Calculated properties

Crystal, Symmetry, Method, Remark, Result, experiment
C15 ZrCo2, Fd-3m, DFT-LDA, -, spin magnetic moment μS on the zirconium atom 0.00 μB; spin magnetic moment μS on the cobalt atom 0.00 μB, -
alpha-Zn3P2, P42/nmc, B3LYP, -, formation enthalpy -0.3 eV per atom, formation enthalpy -165.3 kJ/mol (298 K)
chalcopyrite AgGaS2, I-42d, optB88-vdW, -, elastic stiffness constant C33 72.6 GPa; elastic stiffness constant C44 20.6 GPa; elastic stiffness constant C66 30.5 GPa, "C33 75.8 GPa (tetragonal, single crystal, 298 K), C44 24.9 GPa (average of published measurements), C66 30.8 GPa (chalcopyrite, Brillouin scattering)"
ZnTa2O6, P42/mnm, HSE06 hybrid DFT, "of the electrons alone, at long wavelengths", real part of the refractive index 2.16; optical anisotropy Δn 0.0763, -